Computed values

1. Pb2SnSSe2 (P-3m1, no. 164), biaxially strained by +2% in the (10-10) plane, cell otherwise fixed: PET-MAD-S 1.6 (machine-learned potential) lowest optical phonon at the zone centre (negative if imaginary) -33.46 cm⁻¹
2. ordered Mg0.5Cd0.25Zn0.25O (P-4m2, no. 115), P = 8 GPa: DFT-r2SCAN mean lattice thermal conductivity at 300 K 19.30 W/(m K), lattice thermal conductivity across the c axis at 300 K 25.27 W/(m K), lattice thermal conductivity along the c axis at 300 K 7.338 W/(m K), mean lattice thermal conductivity at 300 K with a single isotope of each element 20.36 W/(m K)
3. TaNb5AsP5 (Imm2, no. 44): DFT-r2SCAN energy of formation -1.04 eV/atom
4. GeHfO4 (Cmmm): DFT-PBEsol volume 11.0 Å³/atom; vs measured: GeHfO4 (I41/a): volume 10.34 Å³/atom (diffraction)